First-principles data

Formula; Space group; System; expt.; Functional; Remark; Result
InAlS3; R32; -; -; HSE06@PBE; -; calculated band gap 2.53 eV
NiGe (nickel germanide); No. 194; -; -; LAK; -; "DOS near E_F (about ±0.2 eV) 0.448 states/eV per atom; mean Fermi speed 7.471 10⁵ m/s"
KLaIrO4; I4mm; +1.5% biaxial strain in the (110) plane; -; GGA-PBEsol; -; volume 13.8 Å³/atom
TaNb2C3; Immm; +2% biaxial strain in the (001) plane, other dimensions held; -; DFT-LDA; -; "DOS near E_F (about ±0.2 eV) 0.344 states/eV per atom; energy relative to the unstrained structure 21.16 meV per atom; mean in-plane stress σ_∥ (positive = tensile) 14.97 GPa"
Cs2CuBiI6; P4/mmm; -; -; GGA-PBEsol; -; "length of lattice vector a 5.985 Å; c-axis length 11.49 Å; calculated density 5.245 g/cc; ⟨d_NN⟩ 3.076 Å"
Ba3Co4Sn4; I-43m; -; -; GGA-PBE; -; length of lattice vector a 8.085 Å
As₃SbSe₃Te₃; No. 6; -; -; PBE+D3(BJ); -; average of the 6 shortest interatomic distances from the As site 2.856 Å
Zn2SSe; P-4m2; -1.6% biaxial strain in the (001) plane; -; SevenNet-0+D3(BJ) (machine-learned potential); -; "energy relative to the unstrained structure 2.344 meV per atom; mean in-plane stress σ_∥ (positive = tensile) -1.119 GPa"
Nb₂HfCN₂; No. 156; -; -; SCAN; -; DOS near E_F (about ±0.2 eV) 0.391 states/eV per atom
cubic ZrPbO₃; -; relaxed from Pm-3m; -; GGA-PBE; -; calculated band gap 2.33 eV
rutile SnO₂; No. 136; -; -; GGA-PBEsol; -; total energy with respect to the P6422 structure -483.2 meV per atom
delta-WN; No. 187; -; -; r2SCAN+rVV10; -; "polycrystalline P-wave velocity 6.416 km s⁻¹; S-wave velocity of the polycrystalline material 3.370 km s⁻¹; Debye temperature derived from elastic moduli 518.7 K"
SbNi₂AlO₆; No. 146; (0001) in-plane biaxial strain of +2%, no out-of-plane cell relaxation; -; GGA-PBE; doubtful; hole eff. mass (directional harmonic avg.) 5.744 m₀
intermetallic Co₂Al₅; No. 194; (0001) in-plane biaxial strain of +2.4%, no out-of-plane cell relaxation; -; GGA-PBEsol; doubtful; energy relative to the unstrained structure 15.09 meV per atom
rutile TiO₂; -; -; volume = 10.38 Å³/atom (diffraction); GGA-PBEsol; -; volume 10.3 Å³/atom
GaB3N2P2; P3m1; -; -; rev-vdW-DF2; -; calculated E_g (direct) 0.691 eV